Computed values

RhLuO<sub>3</sub> perovskite by r²SCAN => bulk modulus 211 GPa
CaCu<sub>4</sub>Al<sub>8</sub> intermetallic in I4/mmm, tetragonal by r²SCAN => bulk modulus 105 GPa
MgV<sub>2</sub>Ga<sub>4</sub> intermetallic in I4/mmm, tetragonal by r²SCAN => bulk modulus 100 GPa
TaCr<sub>2</sub> intermetallic in P6<sub>3</sub>/mmc, hexagonal by r2SCAN+rVV10 => bulk modulus 265 GPa
BiGeTe<sub>3</sub> in R-3, rhombohedral by r2SCAN+rVV10 => bulk modulus 24 GPa
La<sub>3</sub>Ni<sub>2</sub>Cu<sub>3</sub> intermetallic in Cmcm, orthorhombic by r2SCAN+rVV10 => bulk modulus 69 GPa
TaSn<sub>2</sub> intermetallic in P6<sub>2</sub>22, hexagonal by r²SCAN => bulk modulus 127 GPa
Tl<sub>2</sub>ZrTe<sub>3</sub> (thallium zirconium telluride) in C2/m, monoclinic by r2SCAN+rVV10 => bulk modulus 34 GPa
Nb2Si in I4/mcm by r2SCAN+rVV10 => bulk modulus 204 GPa
praseodymium stannate in Fd-3m, cubic by r²SCAN => bulk modulus 178 GPa
InAl2N3 in Cm by r2SCAN+rVV10 => bulk modulus 184 GPa
η′-Sn<sub>5</sub>Cu<sub>6</sub> by r²SCAN => bulk modulus 94 GPa [experiment: bulk modulus = 84.4 GPa (ultrasonic pulse-echo)]
GdLu<sub>3</sub>O<sub>6</sub> (gadolinium lutetium oxide) in Ibca, orthorhombic by r²SCAN => bulk modulus 157 GPa
Zr<sub>4</sub>Os<sub>2</sub>C (zirconium osmium carbide) in Fd-3m, cubic by r²SCAN => bulk modulus 194 GPa
Sr<sub>2</sub>LaGaO<sub>5</sub> (strontium lanthanum gallium oxide) in Fmmm, orthorhombic by r²SCAN => bulk modulus 107 GPa
V<sub>12</sub>Ni intermetallic in R-3m, rhombohedral by r²SCAN => bulk modulus 162 GPa
Sb<sub>8</sub>Se<sub>3</sub> in R-3m, rhombohedral by r2SCAN+rVV10 => bulk modulus 38 GPa
high-temperature hexagonal barium aluminum oxide by r2SCAN+rVV10 => bulk modulus 97 GPa
lithium nitridoferrate(III) in Ibam, orthorhombic by r²SCAN => bulk modulus 94 GPa
Co<sub>2</sub>Ta<sub>9</sub>S<sub>6</sub> (cobalt tantalum sulfide) in P-62m, hexagonal by GGA-PBEsol => bulk modulus 139 GPa
Dy<sub>2</sub>FeC<sub>4</sub> (dysprosium iron carbide) in Ibam, orthorhombic by r²SCAN => bulk modulus 155 GPa
Zr2NiGe2 in C2/m by r²SCAN => bulk modulus 151 GPa
Sc<sub>2</sub>OsAu intermetallic in Fm-3m, cubic by r2SCAN+rVV10 => bulk modulus 153 GPa
TbRuCu intermetallic in Imma, orthorhombic by r2SCAN+rVV10 => bulk modulus 144 GPa